r2SCAN meta-GGA run on CsRbScInF6 (space group F-43m) (remark: doubtful: it includes the strain energy of another functional's geometry) finished: ΔEf = -3.29 eV/atom
GGA-PBEsol run on NbO2 (space group I41/a), neutral niobium monovacancy (V(Nb)), 24-atom cell, Nb-rich finished: formation enthalpy = 2.95 eV
r2SCAN+D3(BJ) run on Sb6Se2Te7 (space group C2/m), 2D slab, 2 layers finished: IP = 4.98 eV
GGA-PBE run on MgZnO2 (space group Cm) finished: calculated largest eigenvalue gap in the neighborhood of the Fermi level = 1.718 eV, calculated E_gap (HOMO-LUMO) = 1.718 eV; vs lab value: Mg0.5Zn0.5O (alloy): band gap 4.5 eV (film, metastable solid solution)
GGA-PBE run on CuAu-ordered GaAlAs2 (space group P-4m2) finished: cell length a = 4.069 Å, c-axis lattice parameter = 5.747 Å
GGA-PBEsol run on InGa2N3 (space group P3m1), Sn substituting for In (site 1 of 2), 1 in 6 finished: ΔE_sub = 0.26 eV
rev-vdW-DF2 run on TaWTe4 (space group P-6m2), neutral tungsten monovacancy (V(W)), 24-atom cell finished: DOS within ~0.4 eV of EF = 0.698 states/eV per atom
PET-OMat-S (machine-learned potential) run on Ti3MoN2 (space group Imm2), (010) surface, 6.3 Å film finished: surface formation energy = 1.80 J/m²
GGA-PBEsol run on MgBi2TiS6 (space group R3), zinc substituting for bismuth (Zn(Bi)) (site 2 of 2), 1 in 6 finished: ΔE_sub = 0.64 eV
GGA-PBE run on Ti5C2N3 (space group C2/m) finished: DOS within ~0.4 eV of EF = 0.332 states/eV per atom
GGA-PBE run on Ca4ZnO5 (space group I4/m) finished: cell length a = 7.462 Å, c-axis lattice parameter = 4.777 Å, mass per unit volume = 3.817 g/cm3, average nearest-neighbor distance ⟨dNN⟩ = 2.306 Å, closest atom–atom distance = 2.279 Å
GGA-PBEsol run on CaPb3 (space group Pm-3m) (remark: doubtful) finished: DOS within ~0.4 eV of EF = 0.480 states/eV per atom, direction-averaged Drude plasma frequency = 4.496 eV, directionally averaged resistivity–mean free path product = 22.55 10⁻¹⁶ Ω m²
GGA-PBEsol run on Lu2CoAl8 (space group Cmmm), titanium substituting for lutetium (Ti(Lu)), 1 in 6 finished: DOS within ~0.4 eV of EF = 0.327 states/eV per atom
GGA-PBE run on Ti2As2O (space group Cmcm) finished: ΔEf = -1.22 eV/atom
r2SCAN meta-GGA run on TaPtAl2 (space group Pmc21), (010) surface, 5.7 Å film finished: work function = 3.95 eV
r2SCAN meta-GGA run on monoclinic KO3Cl finished: V/N = 16.9 A^3/atom; vs lab value: volume 17.05 Å³/atom (diffraction)
PET-MAD-S 1.6 (machine-learned potential) run on SnGe4Si (space group P3m1) finished: bulk elastic modulus = 61 GPa
GGA-PBE run on TaNb3 (space group Fm-3m), (110) surface, 9.4 Å film finished: work function = 4.58 eV
RPBE run on BaNCSCl (space group P21/m), (010) surface, 9.1 Å film finished: calculated bandgap energy = 4.06 eV
PET-OMat-S (machine-learned potential) run on La2Ni4Zn3Ge3 (space group P6/mmm) finished: V/N = 16.7 A^3/atom
GGA-PBE run on SnGe3 (space group Cm) finished: DOS within ~0.4 eV of EF = 0.099 states/eV per atom
GGA-PBEsol run on B8 AlP, under -0.5% of biaxial strain in the (0001) plane (remark: doubtful) finished: DOS within ~0.4 eV of EF = 0.170 states/eV per atom
MACE-MPA-0 (machine-learned potential) run on ZnGa2Se4 (space group I-4), antimony substituting for zinc (Sb(Zn)), under +3% of biaxial strain in the (001) plane, 1 in 5 finished: ΔE_sub = 1.84 eV
PET-OMat-S (machine-learned potential) run on TiSiC2 (space group P3m1), (11-20) surface, 9.7 Å film finished: surface formation energy = 1.73 J/m²